{"formula": "Sr₂AgO₂I", "sg": "R3̄m", "xc": "G0W0+BSE", "binding energy of the lowest direct exciton [eV]": 0.792, "energy of the lowest bright exciton [eV]": 3.853, "refractive index at 589 nm with excitons": 2.131}
{"formula": "Al₃NPAs", "sg": "Imm2", "xc": "PET-OMat-S (machine-learned potential)", "remark": "without LO-TO splitting", "highest zone-center phonon frequency [cm⁻¹]": 503}
{"formula": "cinnabar-type CdTe", "case": "uniaxial strain ε = +0.5% along [11̄00]", "xc": "PET-MAD-S 1.6+D3(BJ) (machine-learned potential)", "remark": "without LO-TO splitting", "highest zone-center phonon frequency [cm⁻¹]": 166, "measured": "unstrained CdTe (F-43m): highest zone-centre phonon = 141 cm⁻¹ (Raman scattering)"}
{"formula": "Al₃N₂P", "sg": "Imm2", "xc": "DFT (PBEsol)", "bulk modulus [GPa]": 146}
{"formula": "SrO₂", "sg": "C2/c", "case": "(001) plane strained biaxially by -2.25%, remaining dimensions unchanged", "xc": "HSE06+BSE", "binding energy of the lowest direct exciton [eV]": 2.451, "energy of the lowest bright exciton [eV]": 4.824, "refractive index at 589 nm with excitons": 1.847}
{"formula": "Be2SiGeP3Sb", "sg": "P1", "xc": "r2SCANh", "volume [Å³ per atom]": 18.7}
{"formula": "SrZnCdF₆", "sg": "P312", "case": "+2% (0001) biaxial strain", "xc": "HSE06 hybrid DFT", "theoretical band gap [eV]": 6.42}
{"formula": "ZrNbRe₂", "sg": "P4/mmm", "case": "[100]–[001] shear strain: +1.12%", "xc": "PBEsol+SOC", "density of states within about 0.2 eV of the Fermi level [states/eV per atom]": 0.604, "mean Fermi velocity [10⁵ m/s]": 5.158}
{"formula": "MgHgSeTe", "sg": "P3m1", "xc": "PET-OMat-S (machine-learned potential)", "remark": "without LO-TO splitting", "highest zone-center phonon frequency [cm⁻¹]": 275}
{"formula": "Ta8AlGaGe2", "sg": "P422", "case": "+2.4% biaxial strain in the (001) plane, other dimensions held", "xc": "r2SCAN meta-GGA", "remark": "without LO-TO splitting", "highest zone-center phonon frequency [cm⁻¹]": 413}
{"formula": "beta-TaNO", "sg": "P2₁/c", "case": "(010) plane strained biaxially by +1.6%, remaining dimensions unchanged", "xc": "r2SCAN meta-GGA", "energy relative to the unstrained cell [meV/atom]": 10.86, "mean in-plane stress, positive in tension [GPa]": 9.771}
{"formula": "Au₅Pt₃", "sg": "P4/mmm", "xc": "DFT (PBEsol)", "volume [Å³ per atom]": 16.2}
{"formula": "MgBi4O8", "sg": "P-1", "case": "+2% biaxial strain in the (001) plane", "xc": "HISS", "theoretical smallest direct gap [eV]": 2.741, "energy relative to the unstrained cell [meV/atom]": 6.580, "mean in-plane stress, positive in tension [GPa]": 3.402}
{"formula": "Be₂Si₂Bi₃Sb", "sg": "C2", "xc": "DFT (PBEsol)", "volume [Å³ per atom]": 26.1}
{"formula": "Fe₂CoSi", "sg": "F4̄3m", "case": "in the Fe₂CoGe lattice", "xc": "r2SCAN meta-GGA", "net magnetic moment [μB per atom]": 1.44, "measured": "unstrained Fe2CoSi (F-43m): saturation moment per atom = 1.22 μB (polycrystal, 5 K, SQUID magnetometry at 5 T)"}
{"formula": "Cu₄As", "sg": "I4/m", "case": "uniaxial strain ε = +1.2% along [110]", "xc": "SOGGA11", "density of states within about 0.2 eV of the Fermi level [states/eV per atom]": 0.332, "energy relative to the unstrained cell [meV/atom]": 0.420, "uniaxial stress, positive in tension [GPa]": 0.843}
{"formula": "HfNi₂Si₂", "sg": "I4/mmm", "xc": "MACE-MPA-0 (machine-learned potential)", "volume [Å³ per atom]": 13.6}
{"formula": "AuBiS₂", "sg": "R3̄m", "xc": "QSGW", "theoretical smallest direct gap [eV]": 2.685}
{"formula": "Pb2SeTe", "sg": "P4/nmm", "xc": "GFN1-xTB (tight binding)", "remark": "without LO-TO splitting", "highest zone-center phonon frequency [cm⁻¹]": 166}
{"formula": "In2SbGaAlAs5", "sg": "Cm", "case": "+4.5% uniaxial strain along [001], other dimensions held", "xc": "BEEF-vdW", "theoretical band gap [eV]": 0.17}
{"formula": "Lu₅TlWO₁₂", "sg": "P1", "xc": "DFT (PBEsol)", "bulk modulus [GPa]": 151}
{"formula": "RbPdO₆Br", "sg": "P312", "xc": "DFT-LDA", "lowest optical phonon at the zone centre (negative if imaginary) [cm⁻¹]": 78.07, "mean electronic relative permittivity": 5.020, "long-wavelength refractive index (mean over directions)": 2.241}
{"formula": "Ba₂HfS₂Se₂", "sg": "I4/mmm", "xc": "rVV10+SOC", "elastic constant C13 [GPa]": 26.83, "elastic constant C33 [GPa]": 100.8, "elastic constant C44 [GPa]": 18.49, "Poisson's ratio (Hill average)": 0.283, "longitudinal speed of sound in a polycrystal [km/s]": 4.158, "transverse speed of sound in a polycrystal [km/s]": 2.288}
{"formula": "KSc2NbO6", "sg": "C2/m", "xc": "DD-RSH-CAM", "theoretical band gap [eV]": 6.35}
{"formula": "LuAu₂In₂", "sg": "I4/mmm", "case": "in the LaAu₂In₂ lattice", "xc": "HSE12", "theoretical band gap [eV]": 0.00}
{"formula": "Na₂LaBiTe₂S₂", "sg": "P2/m", "xc": "r2SCAN meta-GGA", "mean electronic relative permittivity": 7.244, "long-wavelength refractive index (mean over directions)": 2.692}
{"formula": "Zn₄Al", "sg": "Cmmm", "xc": "PET-OMat-S (machine-learned potential)", "lowest optical phonon at the zone centre (negative if imaginary) [cm⁻¹]": -56.72}
{"formula": "Y6InSnC2", "sg": "Fm-3m", "xc": "r2SCAN+SOC", "volume [Å³ per atom]": 23.5}
{"formula": "AgCu₈", "sg": "I4/mmm", "case": "+1.6% (001) biaxial strain", "xc": "DFT (PBEsol)", "remark": "doubtful: the k-mesh, or the interpolation on it, may be too coarse", "density of states within about 0.2 eV of the Fermi level [states/eV per atom]": 0.300}
{"formula": "Ca₂ScSe₃", "sg": "Immm", "xc": "r2SCAN+SOC", "formation energy [eV per atom]": -2.10}
{"formula": "Bi₃SbSe₃Te₃", "sg": "R3m", "xc": "PET-MAD-S 1.6+D3(BJ) (machine-learned potential)", "formation energy [eV per atom]": -0.34}
{"formula": "Hf₃TaP", "sg": "Pm3̄m", "xc": "WC", "volume [Å³ per atom]": 21.4}